Computed values

MgAl2Se4 (I-4) | HSE06 | computed least direct gap 3.78 eV
rubidium hexafluorobismuthate (R-3) | r²SCAN+rVV10 | magnetic moment 0.00 μB per atom
Ga-doped Si (10^19.8 cm⁻³) grown at 650 °C | VASP (PBEsol with hybrid band edges) (remark: in holes, at the solubility limit) | log10 of the doping limit per cm³ 18.63
copper alloyed with 0.22% zirconium and having 60 nm grains with Σ5(310) boundaries | Our DFT code (PBE) with saddles | activation energy of the metal in the covered boundary 1.35 eV | solute left in the grains 0.029 at% | segregation energy -1.63 eV | log10 of the lifetime in hours 6.33
AcNiGe2 (Cmcm), (110)-oriented surface | RPBE | adsorption energy of O by RPBE -1.41 eV
CsLiS (P4/nmm) | HSE06 | computed band gap 3.46 eV
sodium zirconium chloride (R-3) | HSE06 | computed band gap 4.90 eV
Ir3PtB (P-3m1), (0001)-oriented surface | r2SCAN | work function 5.63 eV
Sr3AlP3 (Cmce) | r2SCAN | magnetic moment 0.00 μB per atom
beta-MoGe2 (I4/mmm), (110) surface | PBE | surface energy 1.67 J/m²
LiBaHTe (P3m1) | r²SCAN+rVV10 | volume 23.4 Å³ per atom
CsRh2Si2 (I4/mmm), (001) surface | PBE | work function 1.18 eV
YIr3B2 (P6/mmm) | PBEsol | volume 13.2 Å³ per atom; vs measured: YIr3B2 (C2/m): volume = 13.18 Å³/atom (diffraction)
alpha-Pb3V2O8 (C2) | r2SCAN | volume 15.3 Å³ per atom; vs measured: Pb3V2O8 (R-3m): volume = 16.27 Å³/atom (diffraction)
rubidium tin tribromide (Pna2_1) | r²SCAN+rVV10 | formation energy -1.31 eV per atom
sulvanite-type Cu3TaSe4 (P-43m) | r2SCAN | electronic permittivity by r2SCAN 6.58